According to PET-MAD-S 1.6 (machine-learned potential), InGa3As2Sb2 (space group P3m1, No. 156) has a mean atomic volume of 27.3 Å³ per atom.

At the PBE+D4 level, barium chloride (BaCl2) (space group P-62m, No. 189) shows a mean atomic volume of 29.9 Å³ per atom. As measured, BaCl2 (Fm-3m) has a volume of 32.95 Å³/atom (diffraction).

At the PET-OMAD-S (machine-learned potential) level, Na3Sn (space group I4/mmm, No. 139) shows a mean atomic volume of 27.4 Å³ per atom.

According to PBEsol, Pd3PtAs8 (space group R-3) has a mean atomic volume of 17.9 Å³ per atom.

According to PET-OMAD-S (machine-learned potential), fcc technetium has a mean atomic volume of 14.1 Å³ per atom. In the lab, Tc (P63/mmc) shows a volume of 14.30 Å³/atom (diffraction).

At the WC level, GaB3Sb2P2 (space group Cmm2, No. 35) shows a mean atomic volume of 16.7 Å³ per atom.

At the PET-MAD-S 1.6 (machine-learned potential) level, WPb2 (space group P6_222, No. 180) shows a mean atomic volume of 22.2 Å³ per atom.

According to PBEsol, hafnium carbide (HfC) (space group Immm, No. 71) has a mean atomic volume of 12.3 Å³ per atom.